First-principles data

Crystal; Symmetry; Case; Theory; Remark; Result; measured
LaFe2Ge2; I4/mmm; -; AM05; -; calculated band gap E_g 0.00 eV; band gap 0 eV (a metal, no gap)
W2Ni; Fm-3m; -; GGA-PBEsol; without LO-TO splitting; ω_max(Γ) 187 cm^-1; -
Hf3ZrO8; P-4m2; -1.2% biaxial strain in the (001) plane; LDA; -; volume 10.4 A^3/atom; -
ordered Sc0.5In0.25Al0.25N; R-3m; R-3m chemical order, 20% hetero-pairs; PET-MAD-S 1.6 (machine-learned potential); -; relative energy vs. the R-3m ordering with 40% heteroatomic pairs 0.118 meV atom⁻¹; -
hcp Al; -; -; GGA-PBEsol; -; "unit-cell edge length a 2.826 Å; lattice constant c 4.727 Å; density 2.740 g/cc; average nearest-neighbour interatomic distance 2.826 Å; minimum distance from Al to its nearest neighbors 2.826 Å; distance from Al to its farthest first-shell neighbor 2.872 Å"; Al (fcc, Fm-3m): density 2.7 g/cm³
SiSn; Cm; -1% biaxial strain in the (001) plane; GGA-PBEsol; -; "ΔE vs. the undeformed cell 1.874 meV atom⁻¹; mean in-plane stress σ_∥ (positive = tensile) -1.128 GPa"; -
L21 MoCo2Ge; -; -; GGA-PBEsol; -; calculated band gap E_g 0.00 eV; -
BO2N; -; sheet, +1% uniaxial strain in its plane, at right angles to a shortest lattice vector; GGA-PBEsol; -; calculated minimum vertical band gap 0.296 eV; -
PtNiSi2; Pmn21; +1.5% strain applied along the [010] axis; GGA-PBE; -; "near-Fermi-level density of states (DOS, window half-width ≈ 0.2 eV) 0.275 states/eV per atom; ΔE vs. the undeformed cell 1.580 meV atom⁻¹; uniaxial tensile stress (negative in compression) 2.607 GPa"; -
Mg2SSe; P-4m2; +1.2% biaxial strain in the (001) plane; GGA-PBE; -; "ΔE vs. the undeformed cell 1.002 meV atom⁻¹; mean in-plane stress σ_∥ (positive = tensile) 0.539 GPa"; -
full-Heusler Co2MnGa; -; -; PET-OMat-S (machine-learned potential); -; lowest optical-branch frequency at the BZ center (negative for an imaginary mode) 224.8 cm^-1; -
Cs2ZnS2; Ibam; -; LDA; -; ΔH_f -1.20 eV per atom; -
ordered K0.8Li0.2F; R-3m; -; WC; -; m_e* 0.56 mₑ; -
CaHfS3; P3m1; -; PET-MAD-S 1.6 (machine-learned potential); doubtful: it relaxed to a cell whose proportions differ from the given one's by over 8%; volume 22.0 A^3/atom; -
ordered Mg0.75Zn0.25O; Cmmm; -; GGA-PBEsol; -; "unit-cell edge length a 5.971 Å; cell length b 8.452 Å; lattice constant c 2.992 Å; density 4.448 g/cc; average nearest-neighbour interatomic distance 2.102 Å"; -
Mg5ZnS6; P4/mmm; -; GGA-PBEsol; -; volume 17.1 A^3/atom; -
fluorite-type Al2Cu; Fm-3m; -; r²SCAN; -; "near-Fermi-level density of states (DOS, window half-width ≈ 0.2 eV) 0.268 states/eV per atom; mean Fermi velocity ⟨v_F⟩ 11.87 10⁵ m/s"; -
Hf2Zr2S3Se5; P3m1; +2% biaxial strain in the (0001) plane; PBE+D3(BJ); -; "unit-cell edge length a 3.758 Å; lattice constant c 23.57 Å; density 5.935 g/cc; average nearest-neighbour interatomic distance 2.626 Å; minimum distance from S to its nearest neighbors 2.556 Å; distance from S to its farthest first-shell neighbor 2.566 Å"; -
In3Al2N2Sb3; Imm2; -; PET-OMAD-S (machine-learned potential); -; lowest optical-branch frequency at the BZ center (negative for an imaginary mode) 20.31 cm^-1; -
Ni2PtCuAl2; P-4m2; at 20 GPa; GGA-PBE; -; near-Fermi-level density of states (DOS, window half-width ≈ 0.2 eV) 0.561 states/eV per atom; -
PbSnO2; -; isolated sheet; PBE0@PBE; -; electron affinity (EA) 1.63 eV; -
trigonal Se; P3221; -1.6% biaxial strain in the (0001) plane; PBEsol+D3; -; "ΔE vs. the undeformed cell 1.432 meV atom⁻¹; mean in-plane stress σ_∥ (positive = tensile) -0.997 GPa"; -
GaScO3; R-3c; -; WC; without LO-TO splitting; ω_max(Γ) 641 cm^-1; -
Ag3Cu5O4; C2; -; r²SCAN; -; ΔH_f -0.41 eV per atom; -
BiOBr; Pnma; biaxially strained by +1.5% in the (001) plane; PET-OMat-S (machine-learned potential); -; "ΔE vs. the undeformed cell 2.046 meV atom⁻¹; mean in-plane stress σ_∥ (positive = tensile) 0.881 GPa"; -
SnSe; -; isolated sheet; r²SCAN; doubtful: it relaxed to a cell whose proportions differ from the given one's by over 8%; electron affinity (EA) 3.25 eV; -
Sr2Sn2As3Cl3; Cm; biaxially strained by -0.75% in the (100) plane; rev-vdW-DF2; -; calculated band gap E_g 0.00 eV; -
Ta5WC6; Cmmm; -1% strain applied along the [001] axis; GGA-PBE; -; "unit-cell edge length a 4.460 Å; cell length b 13.41 Å; lattice constant c 4.413 Å; density 14.60 g/cc; average nearest-neighbour interatomic distance 2.206 Å; minimum distance from W to its nearest neighbors 2.206 Å"; -
Sr2MnFeO6; P4/mmm; +0.75% shear strain between [110] and [001]; GGA-PBEsol; -; "near-Fermi-level density of states (DOS, window half-width ≈ 0.2 eV) 0.275 states/eV per atom; spin polarization near E_F 32.23 %; maximum local spin moment 2.791 Bohr magnetons; ΔE vs. the undeformed cell 0.214 meV atom⁻¹; τ_shear 0.846 GPa"; -
ordered Hg0.5Zn0.5S; R3m; biaxially strained by -2.4% in the (11-20) plane; CHGNet 0.3.0 (machine-learned potential); -; "ΔE vs. the undeformed cell 4.190 meV atom⁻¹; mean in-plane stress σ_∥ (positive = tensile) -1.184 GPa"; -
MnFePtPd5; Pmmm; -; GGA-PBEsol; -; calculated band gap E_g 0.00 eV; -
ScIrAs; P-62m; -; PET-MAD-S 1.6 (machine-learned potential); -; ΔH_f -1.09 eV per atom; -